First-principles data

Compound, Space group, System, Theory, Result, experiment
1T-PtS2, P-3m1, +0.75% shear strain between [1-100] and [0001], GFN1-xTB (tight binding), elastic strain energy -60.32 meV/atom; tangential stress 1.209 GPa, -
rhombohedral Sb₂S₂Te, "R3m, rhombohedral", -, DFT-LDA, "computed direct gap Eg,dir 0.559 eV", -
HfIrCuAl, F-43m, -, hybrid DFT (HSE06), computed E_gap 0.00 eV, -
delafossite ScCuO₂, "R3̄m, rhombohedral", -, DFT (PBEsol), volume per atom 12.5 Å^3/atom, volume = 12.75 Å³/atom (diffraction)
CaLa2Zn, P4/mmm, -, r2SCAN+SOC, volume per atom 34.0 Å^3/atom, -
rhombohedral Ge₄C, "R3m, rhombohedral", under biaxial strain of +3% in the (0001) plane, hybrid DFT (HSE06), volume per atom 19.3 Å^3/atom, -
monoclinic Sc₃Rb₂CuO₆, "C2/m, monoclinic", -, DFT (r2SCAN), ΔEf -2.71 eV atom⁻¹, -
Sc3Ti3Ru2Al4, I4/mmm, -, r2SCAN+D3(BJ)-ATM, electronic DOS in a window of about ±0.4 eV centered on the Fermi energy 0.717 states/eV per atom, -
rhombohedral KSbF₆, "R3̄, rhombohedral", -, MS-B86bl, electron effective mass 1.04 m₀, -
monoclinic Ta₅Au, "P2/m, monoclinic", -, rev-vdW-DF2, electronic DOS in a window of about ±0.4 eV centered on the Fermi energy 0.933 states/eV per atom, -
cubic Si₄GeC₃, "P4̄3m, cubic", under biaxial strain of +1.6% in the (001) plane, PET-MAD-S 1.6 (machine-learned potential), volume per atom 12.8 Å^3/atom, -
monoclinic InSbF₆, "C2/m, monoclinic", strained +0.75% in shear between [100] and [010], DFT (PBEsol), static dielectric constant κ 9.2, -